| Compound | Symmetry | experiment | Method | Remark | Formation energy per atom [eV atom⁻¹] |
|---|---|---|---|---|---|
| CuCoS2 | P21/m | - | r²SCAN | - | -0.42 |
| LaSeCl | Pnma | - | r²SCAN | - | -2.56 |
| Ca2AgCd | Fm-3m, #225 | - | SevenNet-0 (machine-learned potential) | - | -0.35 |
| Hf2Zn | I4/mmm, #139 | - | PBEsol | - | -0.18 |
| CsMgAgS2 | Cmme, #67 | - | r2SCAN+D3(BJ)-ATM+SOC | - | -1.25 |
| Sr2LaTaSe6 | R-3 | - | r2SCAN+D3(BJ)-ATM | - | -1.72 |
| Ti2N | P-3m1, #164 | Ti2N (P42/mnm): formation enthalpy -397.4 kJ/mol, or -1.373 eV/atom (handbook value quoted as experimental) | MACE-MPA-0 (machine-learned potential) | - | -1.34 |
| Hf2CN4 | P-3m1 | - | optB88-vdW | - | -1.46 |
| SnGe5Si2 | R3m, #160 | - | r²SCAN | - | 0.06 |
| CdHgZn5O7 | R3m | - | N12 | doubtful: it includes the strain energy of another functional's geometry | -1.16 |
| In2GaN2As | P3m1 | - | TM | doubtful: it includes the strain energy of another functional's geometry | 0.14 |
| TiRhCuPb | F-43m, #216 | - | BEEF-vdW | - | -0.12 |